DFT results

When Zn2SnSiN4 (Pmn21, no. 31) is calculated with HSE06, the calculated direct band gap is 2.56 eV and the calculated fundamental gap including spin–orbit effects is 2.56 eV.

When Cu2InAlSeS3 (P1) is calculated with HSE06, the calculated direct band gap is 1.91 eV.

When NiCrO4 (Cmcm, no. 63) is calculated with HSE06, the calculated direct band gap is 2.95 eV.

When Ba2Zn(BO3)2 (C2/m, no. 12) is calculated with HSE06, the calculated direct band gap is 5.59 eV and the calculated fundamental gap including spin–orbit effects is 5.57 eV.

When Al3RuO6 (R32, no. 155) is calculated with HSE06, the calculated direct band gap is 2.36 eV and the calculated fundamental gap including spin–orbit effects is 2.29 eV.

We ran HSE06 on K3Mg2SbO6 (C2/m, no. 12) and found that its calculated direct band gap is 5.28 eV.

When CaGa4O7 (C2/c, no. 15) is calculated with HSE06, the calculated direct band gap is 4.45 eV, the calculated fundamental gap including spin–orbit effects is 4.45 eV, the density ρ is 4.38 g/cm³ and the formation energy with respect to competing phases is -21 meV atom⁻¹.

We ran HSE06+D3 on MoSeS (P63mc, no. 186) and found that its calculated direct band gap is 2.15 eV, its calculated fundamental gap including spin–orbit effects is 1.09 eV, its density ρ is 6.49 g/cm³ and its formation energy with respect to competing phases is 5 meV atom⁻¹. In the lab, MoSeS (P3m1) shows an optical gap of 1.78 eV (film, 1 layer, 0 K, photoluminescence of the neutral exciton).

When K2Sn2O3 (P42/nnm, no. 134) is calculated with HSE06, the calculated direct band gap is 1.79 eV and the calculated fundamental gap including spin–orbit effects is 1.78 eV.

When Bi12In19ReO48 (C2, no. 5) is calculated with r²SCANh, the calculated direct band gap is 1.70 eV and the density ρ is 7.96 g/cm³.

We ran HSE06 on Cs2SrF4 (I4/mmm, no. 139) and found that its calculated direct band gap is 7.72 eV.

We ran HSE06 on Ba4Sr12LaAsS16 (P-1, no. 2) and found that its calculated direct band gap is 1.66 eV.